Calculated properties

## SnGe2O5 [P-1, no. 2]
hybrid DFT (HSE06) results
calculated band gap: 3.12 eV

## SrCrMoS4 [Pm]
hybrid DFT (HSE06) results
calculated band gap: 1.61 eV

## Na3PS4 [I-43m, no. 217]
GW (G0W0 from r²SCAN) results
calculated band gap: 4.38 eV
experimental value: Na3PS4 (P-421c): band gap 4.05 eV (powder, UV-vis diffuse reflectance)

## lithium vanadium oxide Li3VO4 [I-42m, no. 121]
hybrid DFT (HSE06) results
calculated band gap: 5.74 eV
experimental value: Li3VO4 (Pmn21): optical gap 3.87 eV (single crystal, UV-visible transmission edge)

## Na7P5O16 [C2/c, no. 15]
r²SCAN+rVV10 results
calculated band gap: 5.36 eV

## BaSr2GaS4Cl [I4/mcm, no. 140]
hybrid DFT (HSE06) results
calculated band gap: 4.08 eV

## MgCdS2 [P3m1]
hybrid DFT (HSE06) results
calculated band gap: 3.02 eV

## Ba4ZnTiTa2O12 [P4/mmm, no. 123]
DFT (r2SCAN) results
calculated band gap: 1.66 eV

## lithium strontium nitride Li4SrN2 [I4_1/amd, no. 141]
DFT (r2SCAN) results
calculated band gap: 1.33 eV

## potassium calcium magnesium hydride K2CaMgH6 [Fm-3m, no. 225]
hybrid DFT (HSE06) results
calculated band gap: 4.36 eV

## antifluorite K2Te
hybrid DFT (HSE06) results
calculated band gap: 3.00 eV

## sodium copper telluride NaCuTe2 [P4/nmm, no. 129]
r²SCAN+rVV10 results
calculated band gap: 0.00 eV